Si3C2 (Imm2, orthorhombic); r2SCAN; average volume per atom 11.8 Å³ per atom
Sc4Li2AlGa3 (Amm2, orthorhombic); r2SCAN+rVV10; average volume per atom 19.3 Å³ per atom
BaSiN2 (I-42d, tetragonal); PBEsol; average volume per atom 14.2 Å³ per atom; vs expt.: BaSiN2 (Cmce): volume = 15.09 Å³/atom (150 K, diffraction)
CaNiCN (P4/nmm); PBEsol; average volume per atom 10.8 Å³ per atom
2H AlCu3 martensite; EAM (force field) (remark: doubtful: it relaxed to a cell whose proportions differ from the given one's by over 8%); average volume per atom 13.2 Å³ per atom
VWAs8 (C2); PBEsol; average volume per atom 19.1 Å³ per atom
Ca2MgNi2 (Immm, orthorhombic); PET-OMat-S (machine-learned potential); average volume per atom 20.9 Å³ per atom
SrAg2In5 (Immm); r2SCAN; average volume per atom 25.2 Å³ per atom
Sc3Pd2Zn (P4/mmm, tetragonal); r2SCAN; average volume per atom 18.0 Å³ per atom
Au4Ag7Sb (C2/m); r2SCAN+D3(BJ); average volume per atom 17.6 Å³ per atom
GeAsSe (C2/m, monoclinic); HSE06+D3; average volume per atom 25.3 Å³ per atom; vs expt.: GeAsSe (Pnna): volume = 24.94 Å³/atom (diffraction)
Mo3W3Al8 (Amm2, orthorhombic); PBEsol; average volume per atom 15.1 Å³ per atom